Simulation summary

1. KRhO₂ (space group #194): DFT-PBEsol directional harmonic mean hole mass ⟨1/m_h*⟩⁻¹ 6.078 m_e, Voigt–Reuss–Hill shear modulus 69.10 GPa, Young's modulus (Voigt–Reuss–Hill average) 175.4 GPa, second-order elastic constant C11 261.6 GPa, second-order elastic constant C12 89.35 GPa
2. cubic BP, -1.2% uniaxial strain along [001]: DFT-PBEsol (remark: without LO-TO splitting) highest phonon wavenumber at q = 0 (without LO–TO splitting) 817 cm-1 [expt.: unstrained BP (zinc blende, F-43m): highest zone-centre phonon 794 cm⁻¹ (300 K, Raman scattering)]
3. NaLaTe₂ (space group #164): AM05 cell volume per atom 34.8 Å^3/atom
4. TiVW₂ (space group #65): MACE-MPA-0 (machine-learned potential) cell volume per atom 15.5 Å^3/atom
5. MgY₃C (space group #221): r2SCAN-L cell volume per atom 24.5 Å^3/atom
6. PtNi4 (space group I4/m), -4.5% uniaxial strain along [110]: BLYP net magnetic moment μ 0.56 Bohr magnetons per atom
7. In₄GaAsBi₄ (space group #44), on the lattice of In4GaAsSb4: DFT-r2SCAN density of states within about 0.2 eV of the Fermi energy 0.035 states/eV per atom
8. Ag₂HgBr₂I₂ (space group #1), +1.5% biaxial strain in the (010) plane, other dimensions held: DFT-PBEsol total energy per atom referenced to zero strain 1.479 meV atom⁻¹, avg. in-plane stress (+ = tension) 0.450 GPa